Calculated properties

## Ge2 Ti1 [I4/mmm, No. 139], with the lattice vectors of WGe2
hybrid DFT (HSE06) results
density of states within about 0.2 eV of the Fermi level: 0.639 states/eV per atom
mean Fermi velocity: 5.922 10⁵ m/s

## fcc ErH2, -2% isotropic strain within the (110) plane
PBEsol+SOC results
density of states within about 0.2 eV of the Fermi level: 2.126 states/eV per atom
largest spin moment on one atom: 2.403 μB
largest orbital moment on one atom, in size: 3.054 μB
observed: unstrained ErH2 (Fm-3m): ordered moment = 2.75 μB (powder, for Er, 166Er Mössbauer hyperfine field)